r²SCAN gives Sr2Ag6Zn (P-3m1) an electrons per atom (filled shells, Ag 4d) of 9.9, a band centre from the Fermi level (filled shells, Ag 4d) of -4.87 eV, an electrons per atom (filled shells, Zn 3d) of 10 and a band centre from the Fermi level (filled shells, Zn 3d) of -7.28 eV. r²SCAN predicts that K3ScF6 (P21/c) has a nearest neighbours (Sc–F) of 2.02 Å and a nearest neighbours (K–F) of 2.56 Å. r²SCAN gives C40 VSi2 (P6_222) an elastic constant (C11) of 403 GPa, an elastic constant (C12) of 57.3 GPa, an elastic constant (C13) of 78.2 GPa, an elastic constant (C33) of 466 GPa and an elastic constant (C44) of 146 GPa. When VSi2 (P6222) is measured, the C11 is 357.8 GPa (experimental value quoted from Chu et al. 1996), the C12 is 50.6 GPa (experimental value quoted from Chu et al. 1996), the C13 is 68.1 GPa (experimental value quoted from Chu et al. 1996), the C33 is 422.3 GPa (experimental value quoted from Chu et al. 1996) and the C44 is 135.7 GPa (experimental value quoted from Chu et al. 1996). r²SCAN predicts that AgBi2PuO8 (C2/m) has a nearest neighbours (Pu–O) of 1.83 Å, a nearest neighbours (Ag–O) of 2.03 Å and a nearest neighbours (Bi–O) of 2.18 Å.